{"formula": "Ba₄PtNi", "sg": "C2/m, monoclinic", "xc": "HSE06", "formation energy from the elements [eV/atom]": -0.3}
{"formula": "double perovskite MgLa₂GeO₆", "xc": "r²SCAN", "remark": "doubtful", "orientationally averaged effective hole mass (harmonic average) [mₑ]": 1.681}
{"formula": "Hg₈SeTe₇", "sg": "Pmm2, orthorhombic", "case": "-2.4% (001) biaxial strain", "xc": "PET-OMAD-S (machine-learned potential)", "cell volume per atom [Å³/atom]": 33}
{"formula": "BaSr₃Zr₄O₁₂", "sg": "P4̄2m, tetragonal", "case": "-0.5% (001) biaxial strain", "xc": "PET-OMAD-S (machine-learned potential)", "cell volume per atom [Å³/atom]": 14}
{"formula": "tetragonal Pb₃O₄", "xc": "r²SCAN", "average electron effective mass [mₑ]": 0.38}
{"formula": "Pb₂HgSTeSe", "sg": "Cm, monoclinic", "xc": "r2SCANh", "cell volume per atom [Å³/atom]": 29}
{"formula": "NaBeBi", "sg": "P4/nmm, tetragonal", "xc": "GGA-PBEsol", "orientationally averaged effective hole mass (harmonic average) [mₑ]": 0.096}
{"formula": "chalcopyrite ZnSiP₂", "sg": "I4̄2d, tetragonal", "case": "-1.6% (001) biaxial strain", "xc": "PET-OMat-S+D3(BJ) (machine-learned potential)", "energy relative to the unstrained structure [meV/atom]": 4.438, "average in-plane stress (σxx + σyy)/2 (tensile > 0) [GPa]": -2.441}
{"formula": "Mn₅In", "sg": "Cmmm, orthorhombic", "case": "+1% [010] uniaxial strain", "xc": "GGA-PBEsol", "DOS near EF (about ±0.2 eV) [states/eV per atom]": 0.987, "spin polarization ratio near the Fermi energy [%]": 2.07, "maximum atom-resolved spin moment [μ_B]": 3.108, "energy relative to the unstrained structure [meV/atom]": 0.466, "longitudinal stress in uniaxial tension (+) or compression (−) [GPa]": 1.336}
{"formula": "Pb₄SnS₃Se₂", "sg": "I4/mmm, tetragonal", "xc": "N12", "remark": "doubtful: the gap is so narrow that the bands may be inverted", "orientationally averaged effective hole mass (harmonic average) [mₑ]": 0.134}
{"formula": "VMoPt4", "sg": "Pmmm", "xc": "GGA-PBEsol", "DOS near EF (about ±0.2 eV) [states/eV per atom]": 0.661}
{"formula": "Ag₂AuCu₅", "sg": "Cmmm, orthorhombic", "xc": "EAM (force field)", "remark": "doubtful: it relaxed to a cell whose proportions differ from the given one's by over 8%", "cell volume per atom [Å³/atom]": 14}
{"formula": "Ti₄SnSiN₂", "sg": "P6̄m2, hexagonal", "xc": "WC", "DOS near EF (about ±0.2 eV) [states/eV per atom]": 0.581}
{"formula": "CuAsSe4", "sg": "C2/m", "case": "+1.8% shear strain between [100] and [010]", "xc": "HSE06", "calculated band gap [eV]": 0.0}
{"formula": "BaNa6As", "sg": "R-3m", "case": "on the lattice of BaNa6Sb", "xc": "LAK", "calculated band gap [eV]": 0.0}
{"formula": "stannite Cu₂CdSnTe₄", "xc": "N12", "formation energy from the elements [eV/atom]": -0.2}
{"formula": "Ge₃S₄Te₂", "sg": "P3m1, trigonal", "case": "+0.5% (0001) biaxial strain", "xc": "r2SCAN+D3(BJ)", "remark": "doubtful", "length of lattice vector c [angstrom]": 19.27}
{"formula": "CoPt₆Fe₅", "sg": "Cmmm, orthorhombic", "case": "under 2.5 GPa", "xc": "GGA-PBEsol", "longest Co bond length in the first coordination shell [angstrom]": 2.645, "relative change in volume ΔV/V0 [%]": -0.986}
{"formula": "Hg₂InAlCl₄", "sg": "Cm, monoclinic", "xc": "HSE06", "remark": "doubtful: it includes the strain energy of another functional's geometry", "formation energy from the elements [eV/atom]": -1.0}
{"formula": "KMnOSe", "sg": "P4/nmm, tetragonal", "xc": "GGA-PBEsol", "remark": "not the ground state", "magnetization M [μB/atom]": 1.0}
{"formula": "VPdPt", "sg": "Fddd, orthorhombic", "xc": "PET-OMat-S (machine-learned potential)", "cell volume per atom [Å³/atom]": 15}
{"formula": "GaPO₄", "sg": "P6₂22, hexagonal", "xc": "evGW@r2SCAN", "calculated band gap [eV]": 9.0, "experimental value": "GaPO4 (P3121): band gap = 7.1 eV"}
{"formula": "TiW₂Al₅", "sg": "P4/mmm, tetragonal", "xc": "EAM (force field)", "K0 [GPa]": 109}
{"formula": "Pd₂AuCoSn₄", "sg": "P3̄m1, trigonal", "xc": "r²SCAN", "cell volume per atom [Å³/atom]": 20}